Crystal; Space group; Case; Method; Remark; Result; experiment
SrAgCrSe3; P21/m; neutral Sr vacancy, 24-atom cell; hybrid DFT (HSE06); doubtful: the moment doesn't fit the electron count, so bands are partly filled on this k-mesh; "calculated widest DOS gap near the Fermi level EF 0.874 eV; calculated highest occupied to lowest unoccupied eigenvalue gap 0.000 eV; total spin moment per cell 11.25 μ_B; largest atomic spin magnetic moment 3.284 μ_B"; -
Ni₈N; Fm3̄m, cubic; -; DFT (r2SCAN); -; calculated Eg 0.00 eV; -
Ag₃Zn₄Al₂; C2/m, monoclinic; -; HSE03; -; density of states within about 0.4 eV of the Fermi energy 0.274 states/eV per atom; -
NaBeP; P63/mmc; (11-20) surface, 7.3 Å film; SOGGA; -; ionisation energy 4.66 eV; -
V₂Ni₃(100) slab; Cmcm, orthorhombic; film 6.3 angstroms in thickness; DFT (r2SCAN); -; total magnetic moment per atom 0.84 μ_B/atom; -
Al₂NP(110) slab; Pmc2₁, orthorhombic; film 12.0 angstroms in thickness; hybrid DFT (HSE06); -; "average distance from each atom to its closest neighbor 1.973 Å; vertical distance between the film's topmost and bottommost nuclei 10.87 Å; shortest nearest-neighbor distance 1.764 Å"; -
Pd₂AgSn₂(101̄0) slab; P3̄m1, trigonal; film 3.9 angstroms in thickness; DFT (r2SCAN); -; γ_surf 1.20 J/m²; -
ordered CdS₀.₆Se₀.₄; Immm, orthorhombic; -; DFT (r2SCAN); -; E_form -0.71 eV per atom; -
MgRu₂Al₃(110) slab; P4/mmm, tetragonal; film 8.7 angstroms in thickness; DFT-PBEsol; -; work function Φ 4.46 eV; -
MnPtSeS₃; Pm, monoclinic; -; r²SCAN+rVV10; not the ground state; mean atomic volume 19.5 A^3/atom; -
PtSnNb₂S₈; -; neutral vacant S site (site 1 of 8) in a sheet, 36-atom simulation cell, with respect to the elemental phases; PET-MAD-S 1.6 (machine-learned potential); -; ΔEf 1.51 eV; -
GdNiO3; R-3c; -; DFT (r2SCAN); -; bulk modulus K 201 GPa; -
ordered Cd₀.₂₅Zn₀.₇₅Se₀.₅Te₀.₅(010) slab; Cm, monoclinic; film 8.4 angstroms in thickness; r²SCAN+D3(BJ); -; γ_surf 0.41 J/m²; -
K₃BiAs₆Se₁₂; P3̄, trigonal; neutral K interstitial, 44-atom simulation cell, with respect to the elemental phases; DFT (LDA); doubtful: it includes the strain energy of another functional's geometry; ΔEf -1.03 eV; -
LiCoPO₄; C2/c, monoclinic; neutral P-on-Li antisite defect, simulation box of 42 atoms; hybrid DFT (HSE06); -; "calculated widest DOS gap near the Fermi level EF 2.180 eV; calculated highest occupied to lowest unoccupied eigenvalue gap 2.180 eV; total spin moment per cell 18 μ_B; largest atomic spin magnetic moment 2.712 μ_B"; undoped LiCoPO4 (Pnma): optical gap 4.6 eV (powder, main absorption edge in diffuse reflectance)
Cu4Zn5; I4/mmm; -; DFT-PBEsol; -; calculated Eg 0.00 eV; -
TiTaCN(112̄0) slab; R3m, rhombohedral; film 9.2 angstroms in thickness; optB88-vdW; doubtful: it includes the strain energy of another functional's geometry; γ_surf 3.23 J/m²; -
Pd₈InSn₂; Immm, orthorhombic; -; DFT-PBEsol; -; E_form -0.49 eV per atom; -
Nb₆FeAs₂(101̄0) slab; P6̄2m, hexagonal; film 12.2 angstroms in thickness; r²SCAN+rVV10; -; work function Φ 4.22 eV; -
hafnon (HfSiO₄); -; Ir replacing Hf, substitution level 1/8; DFT-PBEsol; -; "total spin moment per cell 1 μ_B; largest atomic spin magnetic moment 0.494 μ_B"; -
Nb₄Co₅NiAl₂; Amm2, orthorhombic; -; r²SCAN+rVV10; -; density of states within about 0.4 eV of the Fermi energy 1.145 states/eV per atom; -
La₆C₂BiSb; Fm3̄m, cubic; -; DFT (r2SCAN); -; bulk modulus K 66 GPa; -
HgZn2SSe2; Imm2; -; hybrid DFT (HSE06); -; E_form -0.68 eV per atom; -
TiVO₄; Pca2₁, orthorhombic; -; mBJ; -; largest atomic spin magnetic moment 0.873 μ_B; -
ordered In₀.₅Ga₀.₅P₀.₅Sb₀.₅; P3m1, trigonal; Si replacing P, substitution level 1/9; BLYP; doubtful: it includes the strain energy of another functional's geometry; ΔE_sub 1.10 eV; -
ilmenite NiTiO₃; R3̄, rhombohedral; Hf replacing Ni, substitution level 1/8; PBEsol+SOC; not the ground state; "total spin moment per cell 11.98 μ_B; largest atomic spin magnetic moment 1.394 μ_B; maximum absolute local orbital moment 0.147 μ_B"; -
ordered BaSe₀.₅Te₀.₅(112̄0) slab; R3̄m, rhombohedral; film 14.3 angstroms in thickness; DFT (r2SCAN); -; ionisation energy 4.09 eV; -
Ti₂V₂N; P4/mmm, tetragonal; -; DFT (r2SCAN); -; bulk modulus K 201 GPa; -
Ir₄Ni(101̄1) slab; R3̄m, rhombohedral; film 7.0 angstroms in thickness; r²SCAN+rVV10; -; γ_surf 3.42 J/m²; -
ErSeO₃Cl; Pnma, orthorhombic; -; DFT (r2SCAN); -; total magnetic moment per atom 0.50 μ_B/atom; -
LuSbI₆; C2, monoclinic; 2D slab, 1 ML; r²SCAN+D3(BJ); -; electron affinity (EA) 3.44 eV; -
Pd₈Au(100) slab; I4/mmm, tetragonal; film 16.5 angstroms in thickness; SG4; doubtful: it includes the strain energy of another functional's geometry; γ_surf 1.94 J/m²; -